crystal & space group & system & method & remark & result & experimental value \\
\hline
NaPS & P2$_1$/m, #11 & - & optPBE-vdW & - & V/N 22.7 A^3/atom & - \\
YPbGe & Pm, #6 & - & optB88-vdW & doubtful: it includes the strain energy of another functional's geometry & mixing enthalpy with respect to Cmcm YGe$_2$ and Cmcm YPb$_2$ 68.79 meV/atom & - \\
CsCdAs & P4/nmm, #129 & - & PBEsol & - & computed lowest direct bandgap 0.238 eV & - \\
VWSe$_2$Te$_2$ & P3m1, #156 & - & r2SCAN+rVV10 & without LO-TO splitting & highest phonon wavenumber at q = 0 (without LO–TO splitting) 335 cm^-1 & - \\
FeAu$_3$ & I4/mmm, #139 & - & SevenNet-l3i5 (machine-learned potential) & without LO-TO splitting & highest phonon wavenumber at q = 0 (without LO–TO splitting) 196 cm^-1 & - \\
CaAl$_2$C$_2$ & P$\bar{3}$m1, #164 & - & PET-MAD-S 1.6 (machine-learned potential) & - & min. optical phonon freq. at Γ (imag. as negative) 206.0 cm^-1; mean κ$_{lat}$ (T = 300 K) 28.11 W/(m K); 300 K lattice thermal conductivity (LTC) transverse to the c axis 32.38 W/(m K); κ$_L$ along the c axis at 300 K 19.59 W/(m K); average κ$_L$ at 300 K (isotopically pure) 28.96 W/(m K) & - \\
BiGaO$_3$ & Cm, #8 & - & rev-vdW-DF2 & - & hole conductivity effective mass (directional harmonic mean) 0.845 m0 & - \\
LaAlGa$_2$ & P$\bar{3}$m1, #164 & - & HSE06 & - & V/N 23.4 A^3/atom & - \\
ZnHg$_4$SSe$_4$ & Imm2, #44 & - & HSE06 & - & computed energy band gap 0.22 eV & - \\
TiZn$_2$Sb & P4/mmm, #123 & - & r2SCAN+SOC & - & electronic density of states near the Fermi level (within about 0.2 eV) 0.621 states/eV per atom & - \\
indium phosphate & I$\bar{4}$, #82 & - & PBEsol & - & V/N 17.4 A^3/atom & InPO4 (Cmcm): volume 11.75 Å³/atom (diffraction) \\
BeS$_2$ & Pa$\bar{3}$, #205 & - & N12 & - & min. optical phonon freq. at Γ (imag. as negative) 207.4 cm^-1; orientationally averaged electronic relative permittivity ε$_r$,∞ 8.520; directionally averaged long-wavelength refractive index 2.919; birefringence n$_∥$ − n$_⊥$ relative to the optic axis 0.000 & - \\
La2N & P4/mmm & on the lattice of La2O & PBEsol & - & electronic density of states near the Fermi level (within about 0.2 eV) 0.710 states/eV per atom; mean Fermi velocity ⟨v$_F$⟩ 5.060 10⁵ m/s; direction-averaged Drude plasma frequency 5.348 eV; Drude ħω_p (ab-plane component) 5.375 eV; intraband plasma energy for polarisation parallel to the c axis 5.293 eV; product of resistivity and electron mean free path, averaged over directions 10.76 10⁻¹⁶ Ω m² & - \\
Ga$_6$N$_2$P$_3$As & P3m1, #156 & (0001) in-plane biaxial strain of +2% & MACE-MPA-0 (machine-learned potential) & - & ΔE vs. the undeformed cell 6.824 meV/atom; mean in-plane stress (negative in compression) 2.913 GPa & - \\
InAl$_3$N$_4$ & P3m1, #156 & - & DSH & - & computed lowest direct bandgap 3.052 eV & - \\
KAlO2 & P63/mmc & - & r²SCAN & - & static dielectric constant ε$_0$ 9.0 & - \\